Crystal  Space group  System  expt.  Theory  Remark  Result
triclinic Hg2ZnTe3  P1  point defect v_Zn^× (site 2 of 2), 24-atom simulation cell, with respect to the elemental phases  -  PBEsol  -  formation enthalpy 1.77 eV
monoclinic BiSb3SeTe5  Cm  point defect Se_Sb^× (site 2 of 3), 30-atom simulation cell, with respect to the elemental phases  -  rSCAN  doubtful: it includes the strain energy of another functional's geometry  formation enthalpy 1.38 eV
(11-20)-oriented trigonal AgCuAl3 surface  P3m1  8.4 Å thick film  -  PBE  doubtful: it includes the strain energy of another functional's geometry  surface energy 0.85 J/m^2
SnO2  P3121  (0001) surface, 10.6 Å film  -  SevenNet-0 (machine-learned potential)  -  surface energy 0.50 J/m^2
tetragonal Cu2NF  P-4m2  -  -  PBE  -  D(E) averaged from about 0.4 eV below to about 0.4 eV above E_F 0.355 states/eV per atom
monoclinic SnGeBi4Se8  Cm  atomically thin sheet, layer number N = 1  -  r2SCAN+D3(BJ)  doubtful  IP 5.80 eV
(11-20)-oriented L11 NiCu surface  -  6.3 Å thick film  -  PBE  -  D(E) averaged from about 0.2 eV below to about 0.2 eV above E_F 1.127 states/eV per atom; spin polarisation near the Fermi level -54.71 %; largest local spin magnetic moment μ_spin 0.537 μ_B
hexagonal MgVAs2  P6_3/mmc  point defect Ga_Mg, on 1 of 8 sublattice sites  -  PBE  -  ΔE_sub 1.06 eV
rhombohedral TaCo3  R-3m  -  volume = 12.21 Å³/atom (diffraction)  PET-OMat-S (machine-learned potential)  -  volume per atom 12.0 Å³ per atom
TiNbCo4  F-43m  neutral Ti vacancy, 24-atom cell  -  PBEsol  -  avg. 1NN radial relaxation around the defect (+ outward, − inward) -0.042 Å; maximum displacement of a host atom from its unrelaxed position 0.251 Å
(11-20)-oriented trigonal ordered Mg0.5Zn0.5O surface  P3m1  6.6 Å thick film  Mg0.5Zn0.5O (alloy, P63mc): band gap = 4.5 eV (film)  LDA  -  calculated lowest direct bandgap 2.154 eV
rhombohedral Hf3WC4  R-3m  point defect v_C^× (next to 6 Hf), 32-atom simulation cell, with respect to the elemental phases  -  PBEsol  doubtful: it includes the strain energy of another functional's geometry  formation enthalpy 1.63 eV
trigonal ordered W0.5Mo0.5Al5  P312  point defect v_Al^× (site 5 of 5), 36-atom simulation cell, with respect to the elemental phases  -  PBE  -  formation enthalpy 1.98 eV
monoclinic La3Y3Nb2O14  Pm  -  -  SevenNet-0 (machine-learned potential)  -  volume per atom 14.4 Å³ per atom
Li2GaAlO4  C2/m  -  -  PBEsol  -  average electron effective mass 0.47 m_0
monoclinic HfSiC2  Cm  -  -  PBEsol  -  unit-cell edge length a 5.720 Å; unit-cell edge length b 3.303 Å; c 22.16 Å